{"formula": "rhombohedral potassium niobium oxide", "case": "biaxially strained by -0.5% in the (10-10) plane", "xc": "RS-DDH", "calculated band gap Eg [eV]": 3.8}
{"formula": "bismuth tetroxide", "sg": "C2/c", "case": "ε_[100] = -0.8%, uniaxial", "xc": "DD-RSH-CAM", "calculated band gap Eg [eV]": 2.9, "experimental value": "unstrained BiO2 (C2/c): optical gap = 2.0 eV (at an unstated temperature)"}
{"formula": "perovskite rubidium calcium hydride", "xc": "M06-SX", "calculated band gap Eg [eV]": 4.9}
{"formula": "Zr3SSe5", "sg": "P3m1", "xc": "HSE06", "calculated band gap Eg [eV]": 1.0}
{"formula": "chalcopyrite copper aluminum sulfide", "sg": "I-42d", "xc": "HSE06", "calculated band gap Eg [eV]": 3.2, "experimental value": "band gap = 3.5 eV (chalcopyrite)"}
{"formula": "Sr3Hf2PbO9", "sg": "P-3m1", "case": "same cell size and shape as Ba3Hf2PbO9", "xc": "HSE06", "calculated band gap Eg [eV]": 4.4}
{"formula": "ordered Mg0.5Zn0.5SnSe1.5Te0.5", "sg": "Cm", "xc": "GW (G₀W₀@r2SCAN)", "calculated band gap Eg [eV]": 1.0}
{"formula": "SrCaAuAs", "sg": "F-43m", "case": "same cell size and shape as SrCaAuSb", "xc": "evGW0@r2SCAN", "calculated band gap Eg [eV]": 0.7}
{"formula": "cadmium silicon phosphide", "sg": "I-42d", "case": "+2% (100) biaxial strain, out-of-plane dimension fixed", "xc": "r2SCAN0", "calculated band gap Eg [eV]": 2.9, "experimental value": "unstrained CdSiP2 (I-42d): band gap = 2.2 eV"}
{"formula": "SnSTe", "sg": "P-3m1", "xc": "HSE06", "calculated band gap Eg [eV]": 0.0}
{"formula": "CaAgSeCl", "sg": "R-3m", "case": "+3% biaxial strain in the (0001) plane, other dimensions held", "xc": "optB88-vdW", "remark": "doubtful: it relaxed to a cell whose proportions differ from the given one's by over 8%", "calculated band gap Eg [eV]": 1.6}
{"formula": "HfNbSi2CGe3", "sg": "Cm", "xc": "HSE06", "calculated band gap Eg [eV]": 0.0}